Simulation summary

In experiments on Ta (P-421m), the volume is 18.44 Å³/atom (295 K, diffraction). With DFT (PBEsol), we obtain for Ta [#225] a volume per atom of 18 Å^3/atom.
Calculations on WMo5N6 [#12] ([100]–[001] shear strain: +1.12%) with DFT (PBE) yield a mean NN distance of 2.167 Å, a smallest first-neighbour distance of molybdenum of 2.162 Å and a largest Mo–ligand distance in the first coordination shell of 2.201 Å.
With DFT (PBE), we obtain for NbTaC2 [P4/mmm] (remark: without LO-TO splitting) a highest Γ-point phonon frequency of 605 cm⁻¹.
Calculations on ordered Ge0.75Si0.25O2 [#71] with DFT (PBEsol) yield a CBM effective mass of 0.28 m_0.